Computed values

- triclinic Ag<sub>2</sub>AsInS<sub>4</sub> in #1: r²SCAN static dielectric constant 18
- LT-Mo<sub>2</sub>O<sub>8</sub>Zr: r²SCAN static dielectric constant 12
- KYHP3O10 in P-1: r²SCAN static dielectric constant 7
- rhombohedral FeH<sub>6</sub>O<sub>6</sub>P<sub>3</sub> in #148: r2SCAN+rVV10 and HSE06 static dielectric constant 6
- rhombohedral Ca<sub>2</sub>O<sub>8</sub>Pd<sub>3</sub> in #166: r²SCAN static dielectric constant 11
- hexagonal Ba<sub>4</sub>Br<sub>6</sub>O in #186: r2SCAN and r2SCAN+rVV10 static dielectric constant 8
- tetragonal AsErOZn in #129: r²SCAN static dielectric constant 26
- tetragonal HISr in #129: r2SCAN and r2SCAN+rVV10 static dielectric constant 8
- pyrochlore Lu<sub>2</sub>O<sub>7</sub>V<sub>2</sub>: PBEsol+U static dielectric constant 97
- stibnite S<sub>3</sub>Sb<sub>2</sub> in #62: r2SCAN and r2SCAN+rVV10 static dielectric constant 68; vs experimental value: static permittivity = 180 (stibnite, along c, 298 K, at 1 kHz)
- monoclinic CaGe<sub>2</sub>NiO<sub>6</sub> in #15: r2SCAN+U and HSE06 static dielectric constant 9
- monoclinic CuO<sub>9</sub>S<sub>3</sub> in #9: r2SCAN and HSE06 static dielectric constant 5
- orthorhombic Br<sub>2</sub>Yb in #61: r2SCAN and r2SCAN+rVV10 static dielectric constant 8
- TiGeO4 in P21/c: r²SCAN static dielectric constant 131
- monoclinic Sb<sub>2</sub>Se<sub>3</sub> in #12: r2SCAN and r2SCAN+rVV10 static dielectric constant 76; vs experimental value: Sb2Se3 (Pnma): static permittivity = 110 (approximate, at 10 GHz)
- Sn2TeS6 in P-31m: r2SCAN and r2SCAN+rVV10 static dielectric constant 33
- ordered inverse spinel O<sub>4</sub>TiZn<sub>2</sub>: r²SCAN static dielectric constant 22; vs experimental value: O4TiZn2 (alloy, Fd-3m): static permittivity = 20 (dielectric resonator)
- triclinic F<sub>12</sub>MnTa<sub>2</sub> in #2: r2SCAN+U+rVV10 and HSE06 static dielectric constant 6
- monoclinic Ba<sub>3</sub>Ga<sub>10</sub>GeO<sub>20</sub> in #12: r²SCAN static dielectric constant 13
- Ruddlesden-Popper F<sub>7</sub>K<sub>3</sub>Zn<sub>2</sub>: r²SCAN static dielectric constant 7
- cubic S<sub>4</sub>TaTl<sub>3</sub> in #217: r2SCAN and r2SCAN+rVV10 static dielectric constant 17
- monoclinic C<sub>6</sub>Cs<sub>2</sub>KMnN<sub>6</sub> in #14: r2SCAN and HSE06 static dielectric constant 5
- monoclinic P<sub>2</sub>Pd in #15: r²SCAN static dielectric constant 20
- orthorhombic InMgS<sub>4</sub>Ti in #74: r2SCAN+U and HSE06 static dielectric constant 12